Calculated properties

| Compound | Space group | System | Functional | Remark | Result | experiment |
|---|---|---|---|---|---|---|
| GeBi3SbTe7 | P3m1 | -1.2% biaxial strain in the (0001) plane | rev-vdW-DF2 | - | V/N 33 Å^3/atom | - |
| orthorhombic ZrNbW2N4 | No. 25 | -1.5% (001) biaxial strain | PBE | - | density of states N(E) averaged over approximately EF ± 0.2 eV 0.263 states/eV per atom | - |
| Ti2AlSn | P63/mmc | - | PBEsol | - | density of states N(E) averaged over approximately EF ± 0.2 eV 0.880 states/eV per atom | - |
| PtInAl | F-43m | +3.6% biaxial strain in the (001) plane, other dimensions held | PBEsol | - | density of states N(E) averaged over approximately EF ± 0.2 eV 0.404 states/eV per atom; average Fermi velocity 10.39 10⁵ m/s; strain energy 38.36 meV/atom; average in-plane stress (σxx + σyy)/2 (tensile > 0) 8.036 GPa | - |
| CsI | Fm-3m | +1.5% biaxial strain in the (001) plane | PBE+D3(BJ) | without LO-TO splitting | highest phonon wavenumber at q = 0 (without LO–TO splitting) 67 cm^-1 | unstrained CsI (Pm-3m): highest zone-centre phonon = 63.71 cm⁻¹ (measured phonon dispersion) |
| FeNbS4 | P-6m2 | - | LDA | - | density of states N(E) averaged over approximately EF ± 0.2 eV 0.719 states/eV per atom; spin polarization near the Fermi level -13.50 %; maximum spin magnetic moment on a single atom 1.269 μ_B | - |
| Sr2ScTaO6 | P4/mmm | - | MACE-MPA-0 (machine-learned potential) | - | V/N 14 Å^3/atom | - |
| cubic NbAs | No. 225 | - | PBE | - | theoretical energy gap 0.0 eV | NbAs (I41md): band gap = 0 eV (a metal, no gap) |
| NaLiIn2Te2 | P-3m1 | - | PET-OMat-S (machine-learned potential) | - | stiffness matrix element C11 37.08 GPa; stiffness matrix element C12 42.31 GPa; stiffness matrix element C13 4.59 GPa; stiffness matrix element C33 59.81 GPa; stiffness matrix element C44 10.94 GPa | - |
| Ti2HfCN2 | Imm2 | - | PBEsol | - | V/N 10 Å^3/atom | - |
| PbSiGeC | R3m | - | WC | - | electronic DOS g(EF) 0.092 states/eV per atom | - |
| monoclinic ordered Mg0.5Zn0.5O | No. 5 | uniaxial strain ε = +0.75% along [010] | PBEsol | - | d_max from Mg to its first coordination shell 1.977 angstrom; average lateral strain -0.318 % | - |
| hexagonal Cr4GaInC2 | No. 187 | - | PET-OMat-S (machine-learned potential) | - | stiffness matrix element C44 99.55 GPa; ν (Hill average) 0.232; longitudinal sound velocity vl (polycrystalline) 6.015 km/s; transverse elastic wave velocity in the polycrystal 3.552 km/s; θD from the mean sound velocity 511.9 K | - |
| tetragonal VWO5 | No. 107 | - | PBE | - | E_f -2.1 eV atom⁻¹ | - |
| rutile CoF2 | - | -2.4% (001) biaxial strain | r2SCAN+rVV10 | - | maximum spin magnetic moment on a single atom 2.739 μ_B | unstrained CoF2 (P42/mnm): ordered moment = 2.57 μB (for Co, at a low temperature) |
| orthorhombic GeSi2C2Sn | No. 44 | uniaxial strain ε = +0.5% along [010] | PBEsol | - | density of states N(E) averaged over approximately EF ± 0.2 eV 0.261 states/eV per atom; strain energy 0.170 meV/atom; applied uniaxial stress (σ > 0 for tension) 0.627 GPa | - |